Simulation summary

[vdW-DF] TiSnS2Se2 [C2/m], uniaxial strain ε = +3% along [010]: density of states within about 0.2 eV of the Fermi level = 0.299 states/eV per atom, energy relative to the unstrained cell = 5.122 meV/atom, uniaxial stress, positive in tension = 2.202 GPa
[PET-MAD-S 1.6 (machine-learned potential)] B2 AuCd [Pm-3m]: volume = 18.8 Å³ per atom [expt.: volume = 18.30 Å³/atom (diffraction)]
[AM05] Ba2ZrTiO6 [Pmm2], -1.5% biaxial strain in the (001) plane (remark: doubtful: it includes the strain energy of another functional's geometry): energy relative to the unstrained cell = -1.813 meV/atom
[DFT-LDA] MoSeTe, 2D sheet: calculated band gap = 0.16 eV
[GGA-PBE] LuB3O6 [C2]: bulk modulus = 72 GPa
[PET-OMAD-S (machine-learned potential)] In4GaAlN6 [Cm]: volume = 13.9 Å³ per atom
[GGA-PBE] Pb2TiSnO6 [P4/mmm]: formation energy = -1.82 eV per atom
[HSE06@PBE] In2GaAl3As6 [Cm]: calculated band gap = 1.15 eV